Within r²SCAN, the (001) surface of monoclinic Ni-Al compound Ni3Al4 (No. 12) (6.2 Å thin film) is found to have a calculated band gap of 0.00 eV.
Within GLLB-SC, a nanosheet of 1T-HfS2 (No. 164) (5L) is found to have a calculated band gap of 2.02 eV. In the lab, bulk HfS2 (1T octahedral layered, P-3m1) shows a band gap of 1.96 eV.
Within HSE06, trigonal tin hafnium oxide SnHf3O8 (No. 156) is found to have a calculated band gap of 5.48 eV.
trigonal ordered Al0.25In0.75GaO3 (No. 164) was studied in PBEsol, where its calculated band gap equals 1.52 eV.
rhombohedral LiNO3 (No. 167) was studied in rSCAN, where its calculated band gap equals 3.57 eV.
hexagonal cadmium zinc selenide CdZn2Se3 (No. 186) was studied in HSE06@PBE, where its calculated band gap equals 1.78 eV.
The (001) surface of rock-salt GaN (Fm-3m) (12.7 Å film) was studied in LDA (VWN) (remark: doubtful: the gap is so narrow that the bands may be crossed or inverted), where its calculated band gap equals 0.06 eV. As measured, bulk GaN (hexagonal (C6v)) has a band gap of 3.5 eV (single crystal, direct).
The (001) surface of orthorhombic calcium indium nitride Ca2InN (No. 63) (12.5 Å thin film) was studied in vdW-DF-cx, where its calculated band gap equals 0.00 eV. Measurements on bulk Ca2InN (Cmcm) find a band gap of 0 eV (a metal, no gap).
Within HSE06, orthorhombic GeSi5 (No. 44) is found to have a calculated band gap of 1.18 eV.
Within PBE+D3(BJ), the (11-20) surface of trigonal Hg2S2SeZn (No. 156) (10.4 Å thin film) is found to have a calculated band gap of 0.78 eV.
cubic ordered Na0.5Li0.5Ag3I4 (No. 216) was studied in PBE+D3(BJ), where its calculated band gap equals 1.87 eV.
The (100) surface of TiAg (P4/nmm) (4.3 Å film) was studied in LDA, where its calculated band gap equals 0.00 eV.
Within PBE, triclinic AsFe2S2Sb (No. 2) is found to have a calculated band gap of 0.59 eV.
The (100) surface of Rh2O3(II)-type In2O3 (15.9 Å thin film) was studied in HSE06@PBE, where its calculated band gap equals 2.24 eV. When bulk In2O3 (cubic, Ia-3) is measured, the band gap is 2.8 eV (direct).
Within RPBE, a sheet of SnZrS4 is found to have a calculated band gap of 0.38 eV.
Within HSE06@PBE, a nanosheet of hexagonal ordered In0.5Ga0.5Te (No. 186) (2L) is found to have a calculated band gap of 1.42 eV.
Within HSE06, monoclinic ordered Cd0.75Hg0.25Se (No. 7) is found to have a calculated band gap of 1.09 eV.
orthorhombic cesium yttrium cadmium telluride CsYCdTe3 (No. 63) was studied in PBE, where its calculated band gap equals 1.56 eV.
Within HSE06@PBE, the (11-20) surface of rhombohedral ordered NaCl0.5Br0.5 (No. 166) (4.0 Å thin film) is found to have a calculated band gap of 5.33 eV.
Within PBE0@PBE, the (10-10) surface of 6H-SZn (No. 186) (4.4 Å thin film) is found to have a calculated band gap of 2.51 eV. In experiments on bulk SZn (6H, P63mc), the band gap is 3.84 eV.
The (110) surface of orthorhombic ytterbium hydride YbH2 (No. 62) (8.9 Å thin film) was studied in r²SCAN (remark: 4f levels left out), where its calculated band gap equals 3.48 eV.
A slab model of the (100) surface of lithium nickel phosphide LiNiP (≈8-Å-thick layer with the outermost Li substituted by Ga, indices in the ordered crystal's lattice basis) was studied in PBE, where its calculated band gap equals 0.00 eV.
Within PBE, a sheet of PbSe (Cmcm) (2 layers) is found to have a calculated band gap of 1.06 eV. Experiment gives bulk PbSe (phase not stated) a band gap of 0.26 eV (300 K, thermal band gap).
Within vdW-DF-C09, the (100) surface of triclinic BaFe2O8P2 (No. 2) (8.1 Å thin film) is found to have a calculated band gap of 0.31 eV. As measured, bulk BaFe2O8P2 (R-3) has an optical gap of 1.5 eV (optical spectroscopy).
Within PBE0@PBE, the (10-10) surface of wurtzite CdTe (No. 186) (7.9 Å thin film) is found to have a calculated band gap of 2.77 eV. In experiments on CdTe (P63mc), the band gap is 1.47 eV (film, UV-Vis absorption).
Within LDA, Cr3Te (Fm-3m) is found to have a calculated band gap of 0.00 eV.
Within HSEsol, the (110) surface of indium phosphide InP (12.6 Å thin film) is found to have a calculated band gap of 1.67 eV. As measured, bulk InP (cubic (-43m), F-43m) has a band gap of 1.35 eV.
Within PBEsol, Zn3SeTe2 (C222) is found to have a calculated band gap of 1.02 eV.
Within PBEsol, the (001) surface of cubic aluminum nitride AlN (No. 225) (10.1 Å thin film) is found to have a calculated band gap of 3.42 eV. Measurements on bulk AlN (2H, P63mc) find a band gap of 6.2 eV (300 K).
Within TPSS, the (010) surface of monoclinic HfO2 (10.3 Å thin film) is found to have a calculated band gap of 1.97 eV. In the lab, bulk HfO2 (monoclinic, P21/c) shows a band gap of 5.7 eV.
Within PBE, the (111) surface of cubic nickel silicide NiSi2 (No. 225) (18.7 Å thin film) is found to have a calculated band gap of 0.00 eV.
Within PBEsol, HfTiO4 (P2/c) is found to have a calculated band gap of 2.84 eV. Experimentally, HfTiO4 (orthorhombic, Pbcn) has an optical gap of 3.42 eV (film, annealed, indirect allowed transition, XPS Hf:Ti 0.38:0.62, optical absorption).